Task: estimate the PET-MAD-S 1.6 (machine-learned potential) result for CaZnCl4 (space group No. 88).
Answer: volume 23.4 Å3/atom

Q: What does HISS give for Sr2Au4ZnGaIn2 (space group No. 21)?
A: The volume is 23.4 Å3/atom.

Task: estimate the MACE-MPA-0 (machine-learned potential) result for SrZnPtO4 (space group No. 10).
Answer: volume 14.2 Å3/atom

Task: estimate the r2SCAN+rVV10 result for AlNiCu4 (space group No. 123).
Answer: volume 11.6 Å3/atom

Q: What does optB88-vdW give for BaPdGe3 (space group No. 107) (-3% uniaxial strain parallel to [110])?
A: The volume is 22.4 Å3/atom.

Task: estimate the TM result for AlGaSe5 (space group No. 82).
Answer: volume 23.6 Å3/atom

Q: What does PBEsol give for TaTiVSi6 (space group No. 42)?
A: The volume is 13.7 Å3/atom.

Task: estimate the rev-vdW-DF2 result for BiSeBr (space group No. 186).
Answer: volume 31.7 Å3/atom

Q: What does PBEsol give for rutile SnO2 (space group P42/mnm) (+2.4% uniaxial strain along [100])?
A: The volume is 12.2 Å3/atom.
As measured, unstrained SnO2 (P42/mnm) has a volume of 11.92 Å³/atom (diffraction).

Q: What does r2SCAN+D3(BJ)-ATM give for FrOsF6 (space group R-3m) (-2% biaxial strain in the (10-10) plane)?
A: The volume is 18.7 Å3/atom.

Task: estimate the vdW-DF2 result for RbK2Nb3O9 (space group P3m1).
Answer: volume 14.3 Å3/atom

Q: What does r2SCAN give for ordered In0.5Al0.5N (space group No. 25)?
A: The volume is 12.8 Å3/atom.

Q: What does rVV10 give for NiNO2F6 (space group No. 65) (pressure: 1.5 GPa)?
A: The volume is 11.2 Å3/atom.

Q: What does PET-OMat-S (machine-learned potential) give for VZn5 (space group No. 65)?
A: The volume is 14.3 Å3/atom.

Q: What does HSE06 give for NbAg4 (space group I4/m)?
A: The volume is 17.4 Å3/atom.

Q: What does rigid-ion Morse (force field) give for thortveitite (Sc2Si2O7) (space group C2/m) (+2.4% biaxial strain in the (001) plane)?
A: The volume is 12.0 Å3/atom.
As measured, unstrained Sc2Si2O7 (C2/m) has a volume of 11.47 Å³/atom (diffraction).

Task: estimate the HSE06 result for Ga2AsN (space group Cm).
Answer: volume 16.2 Å3/atom

Task: estimate the r2SCAN+rVV10 result for Ca3Sb2S4Te2 (space group No. 166).
Answer: volume 26.3 Å3/atom

Q: What does PET-MAD-S 1.6 (machine-learned potential) give for SnSiGe2 (space group P3m1) (at 3 GPa)?
A: The volume is 24.0 Å3/atom.

Q: What does PBEsol give for Nb3W3Ge2Si (space group No. 189)?
A: The volume is 15.5 Å3/atom.

Q: What does r2SCAN give for CaLaCu2As2 (space group No. 164)?
A: The volume is 20.7 Å3/atom.

Task: estimate the PBEsol result for ThSi2-type BaGe2 (space group No. 141).
Answer: volume 27.1 Å3/atom
When it is measured, the volume is 27.93 Å³/atom (diffraction).

Q: What does PBEsol give for In2Se (space group No. 164) ((11-20) in-plane biaxial strain of -1%)?
A: The volume is 25.9 Å3/atom.

Task: estimate the MACE-MPA-0 (machine-learned potential) result for Au2CuSbSe4 (space group No. 121).
Answer: volume 26.5 Å3/atom